Calculated properties

r²SCAN+rVV10 gives the (0001) surface of YIr2Si (space group P63/mmc) a work function Φ of 2.94 eV. r²SCAN+rVV10 gives Cd1 Dy2 S4 (space group No. 227) an E_form of -1.95 eV/atom. r²SCAN gives the (101) surface of KAg3Cu4Al8Te16 (space group I-4) (remark: may be polar) a surface energy γ of 0.41 J m⁻². r²SCAN gives B1 Hf3 N2 (space group No. 71) a r²SCAN adsorption energy of H of -0.49 eV, a r²SCAN adsorption energy of Cl of -1.95 eV and a r2SCAN adsorption energy of H relative to that of Cl of 1.46 eV. r²SCAN gives a (11-21)-oriented surface of Gd1 In1 Mg1 (space group No. 189) (remark: on the GdIn side of (11−21), next to Gd and In) a r2SCAN activation energy for dissociation of adsorbed N2 of 0.89 eV and a r2SCAN energy of N2 fragments coadsorbed on neighboring sites of -2.08 eV. GGA-PBEsol predicts that La1 O6 Y3 (space group No. 206) has a density ρ of 5.40 g/cm^3 and a decomposition energy (negative if stable) of 24 meV atom⁻¹. r²SCAN gives Ba2 Si1 Te4 (space group No. 11) a B0 of 23 GPa. r²SCAN gives LuPa2O6 (space group Immm) (remark: the magnetic order is undecided) a largest atomic magnetic moment of 0.41 Bohr magnetons, a saturation magnetisation μ_0M_s of 0.10 T, an absolute spin polarisation at the Fermi level of 99 % and a ferromagnetic stabilization energy relative to the lowest competing magnetic order of 5 meV per magnetic atom. r²SCAN predicts that Ti5ZnSb2 (space group I4/mcm) has a magnetic moment of 0.00 Bohr magnetons per atom. r²SCAN predicts that monoclinic gallium sesquisulfide has a B0 of 38 GPa. As measured, it has a bulk modulus of 47 GPa (powder, high-pressure X-ray diffraction). PET-MAD gives the (10-10) surface of Yb3Ge5 (space group P-62m) a machine learning force field (MLFF) energy of nondissociative NH3 adsorption at MLFF-relaxed geometries of -0.83 eV. r²SCAN+U gives the V(O)^× defect in Ca3Ru2O7 (bilayer calcium ruthenate) (space group No. 36) (O-rich regime) a defect formation enthalpy ΔHf of 3.58 eV.